Calculated properties

As measured, unstrained SiC (4H, P63mc) has a density of 3.21 g/cm³. Calculations on silicon carbide (P3m1) (under uniaxial strain of +1% in the [0001] direction) with DFT (PBEsol) yield a lattice parameter a of 3.077 angstrom, a lattice parameter c of 12.73 angstrom, a mass density of 3.189 g/cc, a mean NN distance of 1.889 angstrom, a shortest bond length from C to its first coordination sphere of 1.888 angstrom and a maximum first-shell bond length around carbon of 1.908 angstrom.
Calculations on PtSe₄Sn (P3̄m1) with rVV10 yield a lattice parameter a of 3.882 angstrom, a lattice parameter c of 11.14 angstrom, a mass density of 7.190 g/cc and a mean NN distance of 2.679 angstrom.
Calculations on a free-standing 2D crystal of antimony selenide with DFT (PBEsol) yield a lattice parameter a of 3.971 angstrom, a unit cell dimension b of 9.944 angstrom, a mean NN distance of 2.692 angstrom, a thickness excluding van der Waals radii of 6.027 angstrom, a shortest bond length from Sb to its first coordination sphere of 2.617 angstrom and a maximum first-shell bond length around antimony of 2.986 angstrom.
Calculations on Nb2Mo2SSe7 (P3m1) (-1.6% uniaxial strain along [1-100]) with PBE+D3(BJ) yield a lattice parameter a of 3.297 angstrom, a lattice parameter c of 25.08 angstrom, a mass density of 6.702 g/cc, a mean NN distance of 2.525 angstrom, a shortest bond length from Se to its first coordination sphere of 2.523 angstrom and a maximum first-shell bond length around selenium of 2.591 angstrom.
With DFT (PBE), we obtain for C₉Ho₂La₅Mn₄ (C2/m) a lattice parameter a of 11.78 angstrom, a unit cell dimension b of 5.260 angstrom, a lattice parameter c of 11.58 angstrom and a ∠(a, c) of the conventional cell of 112.3 °.
When unstrained NbO3Sr (cubic perovskite, Pm-3m) is measured, a = 4.02 Å. Calculations on cubic NbO₃Sr (under uniaxial strain of +1.6% in the [111] direction) with DFT (PBEsol) yield a lattice parameter a of 4.025 angstrom, a mass density of 5.823 g/cc, a mean NN distance of 2.175 angstrom, a shortest bond length from O to its first coordination sphere of 2.012 angstrom, a maximum first-shell bond length around oxygen of 2.012 angstrom and a mean transverse normal strain of -0.573 %.
With r2SCAN+rVV10, we obtain for ReCl6 (R-3) (-3% uniaxial strain along [0001]) a lattice parameter a of 5.970 angstrom, a lattice parameter c of 15.76 angstrom, a mass density of 4.086 g/cc, a mean NN distance of 2.282 angstrom, a shortest bond length from Cl to its first coordination sphere of 2.282 angstrom and a maximum first-shell bond length around chlorine of 2.282 angstrom.
Calculations on MoReSe₄ (P6̄m2) with PBE+D3(BJ) yield a lattice parameter a of 3.262 angstrom, a lattice parameter c of 12.64 angstrom, a mass density of 8.528 g/cc, a mean NN distance of 2.527 angstrom, a shortest bond length from Se to its first coordination sphere of 2.527 angstrom and a maximum first-shell bond length around selenium of 2.527 angstrom.
With PBE+D3(BJ), we obtain for Al₃B₅N₈ (Pm) a lattice parameter a of 4.801 angstrom, a unit cell dimension b of 2.681 angstrom, a lattice parameter c of 12.67 angstrom, a mass density of 2.546 g/cc, a mean NN distance of 1.520 angstrom and a ∠(a, c) of the conventional cell of 98.73 °.
With DFT (PBE), we obtain for γ-titanium monohydride (P4₂/mmc) (under biaxial strain of +1.5% in the (001) plane) a lattice parameter a of 2.993 angstrom, a lattice parameter c of 4.536 angstrom, a mass density of 3.995 g/cc, a mean NN distance of 1.878 angstrom, a shortest bond length from Ti to its first coordination sphere of 1.878 angstrom and a maximum first-shell bond length around titanium of 1.878 angstrom.
When unstrained ScAlO3 (perovskite, Pnma) is measured, the density is 4.28 g/cm³. With DFT (PBEsol), we obtain for scandium aluminate (R3c) (under biaxial strain of -0.8% in the (0001) plane) a lattice parameter a of 5.026 angstrom, a lattice parameter c of 13.25 angstrom, a mass density of 4.121 g/cc, a mean NN distance of 1.905 angstrom, a shortest bond length from O to its first coordination sphere of 1.870 angstrom and a maximum first-shell bond length around oxygen of 2.182 angstrom.
Experimentally, NaInTe2 (I4/mcm) at ambient pressure has a = 8.33, c = 7.27 Å (diffraction). With DFT (r2SCAN), we obtain for NaInTe2 (I4/mcm) (at 2 GPa) a lattice parameter a of 8.138 angstrom, a lattice parameter c of 7.126 angstrom, a mass density of 5.532 g/cc, a mean NN distance of 2.970 angstrom, a shortest bond length from Na to its first coordination sphere of 3.457 angstrom and a maximum first-shell bond length around sodium of 3.563 angstrom.